Computed values

| Crystal | Space group | System | measured | Functional | Remark | Result |
|---|---|---|---|---|---|---|
| CuYTe₂O₈ | P1̄ | - | - | DFT (PBEsol) | doubtful | b-axis lattice constant 5.613 angstrom; cell parameter along the c axis 6.112 angstrom |
| Co₃Ta₈C | P422 | - | - | DFT (r2SCAN) | - | density of states within about 0.4 eV of the Fermi energy 0.782 states/eV per atom |
| SiBr₂Cl | C2/m | under 1 GPa pressure | - | BEEF-vdW | without LO-TO splitting | ω_max(Γ) 573 cm-1 |
| GeSi₇C₈ | F4̄3m | - | - | DFT (r2SCAN) | - | volume 10.5 Å3/atom |
| N₂H₈AtCl | F4̄3m | - | - | DFT (r2SCAN) | - | effective mass of electrons 0.31 mₑ |
| gallium(III) nitride | - | under uniaxial strain of +1.2% in the [11̄00] direction | unstrained GaN (P63mc): density = 6.1 g/cm³ (298 K); unstrained GaN (hexagonal, P63mc): a = 3.19, c = 5.18 Å | DFT (r2SCAN) | - | cell length a 3.214 angstrom; cell parameter along the c axis 5.183 angstrom; mass density 6.043 g/cm^3; average distance from each atom to its closest neighbor 1.953 angstrom; shortest bond length from N to its first coordination sphere 1.953 angstrom; longest N bond length in the first coordination shell 1.958 angstrom |
| KHClI | Pm | - | - | hybrid DFT (HSE06) | - | computed band gap 4.88 eV |
| SnGe | P3m1 | - | - | LAK | - | volume 31.0 Å3/atom |
| Ga₂ZnAu₂ | P3̄m1 | with the lattice vectors of Pt₂ZnGa₂ | - | DFT-LDA | - | density of states within about 0.2 eV of the Fermi energy 0.276 states/eV per atom |
| Zn₂MgSSeTe | P1 | - | - | DFT (r2SCAN) | - | Mg–neighbour distance averaged over the 4 closest atoms 2.606 angstrom |
| GaYGe₂ | P4/mmm | - | - | r2SCAN+rVV10 | doubtful | mean Fermi speed 8.453 10⁵ m/s |
| ZnTe | F-43m | +3% shear strain between [110] and [001] | unstrained ZnTe (F-43m): band gap = 2.26 eV | evGW0@r2SCAN | - | computed band gap 2.44 eV |
| InGaTe2 | P3m1 | -1.2% biaxial strain in the (0001) plane | - | PET-OMat-S+D3(BJ) (machine-learned potential) | - | volume 31.9 Å3/atom |
| MgNaBN₂ | I4̄m2 | - | - | DFT (PBEsol) | - | static k value 6.0 |
| NiScLiSi | F4̄3m | - | - | DFT (PBEsol) | - | volume 12.9 Å3/atom |
| ZnInGaSeS2Te | P1 | - | - | WC | - | effective mass of electrons 0.15 mₑ |
| InLa₂S₄Cl | C2/m | - | - | DFT (PBEsol) | doubtful | relative permittivity ε_r (electronic contribution, averaged over directions) 8.154; orientationally averaged refractive index in the long-wavelength limit 2.856 |
| RuFe₅ | C2/m | - | - | DFT (r2SCAN) | without LO-TO splitting | ω_max(Γ) 306 cm-1 |
| AlMoTa₂N₂ | P4/nmm | - | - | OFR2 | - | density of states within about 0.4 eV of the Fermi energy 0.306 states/eV per atom |
| ZnCu4S4Te | I-4 | - | - | MACE-MPA-0 (machine-learned potential) | without LO-TO splitting | ω_max(Γ) 297 cm-1 |
| AuPtW | I4mm | with the lattice vectors of WPtNi | - | hybrid DFT (HSE06) | - | density of states within about 0.2 eV of the Fermi energy 0.356 states/eV per atom; mean Fermi speed 7.656 10⁵ m/s |
| TiCu₂Au₂S₄ | I4̄2m | - | - | PET-MAD-S 1.6 (machine-learned potential) | - | lowest optical phonon frequency at Γ (imaginary shown as negative) -64.55 cm-1 |
| MgSr₃O | Pm3̄m | - | - | hybrid DFT (HSE06) | doubtful: it includes the strain energy of another functional's geometry | formation enthalpy -1.06 eV per atom |
| YSi2 | Fddd | - | YSi2 (phase not stated): density = 4.39 g/cm³ | DFT (r2SCAN) | - | cell length a 5.631 angstrom; b-axis lattice constant 5.633 angstrom; cell parameter along the c axis 14.50 angstrom; mass density 4.190 g/cm^3; average distance from each atom to its closest neighbor 2.581 angstrom; Si–neighbour distance averaged over the 3 closest atoms 2.359 angstrom |